First-principles data

Compound & Space group & System & Functional & Remark & Result & measured \\
\hline
trigonal Se1 Te2 Zn3 & #164 & - & PBE & - & density of states within about 0.2 eV of the Fermi energy 0.412 states/eV per atom & - \\
trigonal Ga3 In9 S5 Se6 Te1 & #157 & ε_biax = -3% in the (0001) plane, all other strains zero & PBEsol+D3(BJ) & - & hole effective mass (harmonic mean over directions) 0.263 m₀ & - \\
tetragonal S1 Se1 Zn2 & #115 & under uniaxial strain of -1.5% in the [100] direction & PBEsol & without LO-TO splitting & maximum zone-center phonon frequency (no LO-TO splitting) 290 cm-1 & - \\
trigonal Al1 Cu1 Pt1 & #156 & - & PET-OMat-S (machine-learned potential) & - & elastic stiffness coefficient c44 53.81 GPa; Poisson's ratio (Hill) 0.348; longitudinal wave velocity of the polycrystalline aggregate 4.346 km s⁻¹; polycrystalline shear wave velocity 2.097 km s⁻¹; θD^el 288.8 K & - \\
orthorhombic Cd2 O4 Sn1 Zn1 & #38 & pressure: 6 GPa & PBE+D3(BJ) & doubtful & cell parameter a 4.337 Å; unit-cell edge length b 6.920 Å; c 6.964 Å; first-shell O bond distance (max.) 2.314 Å; volume change -5.815 % & - \\
trigonal Mo2 S5 Se3 W2 & #156 & (0001)-plane biaxial strain: +2.4% & rVV10 & - & energy difference ΔE with respect to the unstrained lattice 15.83 meV per atom; average in-plane stress (σxx + σyy)/2 (tensile > 0) 5.168 GPa & - \\
cubic C7 Si1 & #215 & - & PBE & - & wavenumber of the lowest-lying optical phonon at the Brillouin zone centre (negative if imaginary) 525.6 cm-1; average high-frequency dielectric constant 6.508; n_avg (long-wavelength limit, mean over directions) 2.551; optical birefringence (extraordinary minus ordinary) 0.000 & - \\
tetragonal Cd1 Cu2 Se4 Ti1 & #121 & - & r²SCAN & - & bulk modulus 65 GPa & - \\
rhombohedral Al1 Ga1 Sb2 & #160 & - & PET-OMat-S+D3(BJ) (machine-learned potential) & - & GH 29.25 GPa; VRH Young's modulus 73.50 GPa; elastic stiffness coefficient c11 95.39 GPa; elastic stiffness coefficient c12 30.93 GPa; elastic stiffness coefficient c13 24.55 GPa; elastic stiffness coefficient c33 102.2 GPa & - \\
rhombohedral Sb2 Se1 Te2 & #160 & - & PET-MAD-S 1.6+D3(BJ) (machine-learned potential) & - & mean atomic volume 30.7 Å3/atom & Sb2 Se1 Te2 (R-3m): volume = 30.32 Å³/atom (302 K, diffraction) \\
RhCu & P-6m2 & -2% biaxial strain in the (0001) plane & revPBE & - & Fermi velocity averaged over the Fermi surface 2.791 10⁵ m/s; maximum atom-resolved spin moment 0.004 μB & - \\
triclinic Bi2 Ge1 Sn1 Te5 & #1 & ordered P1 structure with 56% unlike-atom pairs & PET-OMAD-S (machine-learned potential) & - & bulk modulus 31 GPa & - \\
trigonal Se2 V1 & #164 & - & PBE+D3(BJ) & doubtful & maximum atom-resolved spin moment 0.351 μB & - \\
tetragonal C1 O8 Si2 Sn1 & #115 & - & SevenNet-0 (machine-learned potential) & - & heat of formation -1.79 eV per atom & - \\
hexagonal Ga1 Hg2 & #189 & - & SCAN & doubtful: it includes the strain energy of another functional's geometry & heat of formation 0.14 eV per atom & - \\
CuAu-ordered InGaSb₂ & - & - & PBEsol & - & mean atomic volume 31.5 Å3/atom & - \\
α-quartz SiO₂ & - & (0001)-plane biaxial strain: +0.75% & non-SCC DFTB (tight binding) & - & energy difference ΔE with respect to the unstrained lattice 0.334 meV per atom; average in-plane stress (σxx + σyy)/2 (tensile > 0) 0.562 GPa & - \\
tetragonal Ni6 Sb1 Te2 & #107 & - & optB88-vdW & - & computed band gap 0.00 eV & - \\
Sn2Ge5Si & I-42m & +2% biaxial strain in the (001) plane & LDA & - & computed band gap 0.00 eV & - \\
monoclinic Al6 Nb1 Ta1 & #12 & - & r2SCAN+rVV10 & - & density of states within about 0.2 eV of the Fermi energy 0.122 states/eV per atom & - \\
NaCl-type AlAs & - & - & PBE & - & bulk modulus 83 GPa & AlAs (F-43m): bulk modulus = 74 GPa (X-ray diffraction in a diamond anvil cell) \\
α-Ga & - & - & SevenNet-0 (machine-learned potential) & doubtful: it relaxed to a cell whose proportions differ from the given one's by over 8%; without LO-TO splitting & maximum zone-center phonon frequency (no LO-TO splitting) 183 cm-1 & highest zone-centre phonon = 246 cm⁻¹ (Raman scattering) \\
Se1 Te1 W1 & - & 2D sheet, biaxial in-plane strain ε = +3% & MS2 & doubtful & EA 3.72 eV & - \\
rhombohedral O6 Pb2 Sn1 Ti1 & #160 & - & HSEsol & - & computed minimum direct band gap 4.123 eV & - \\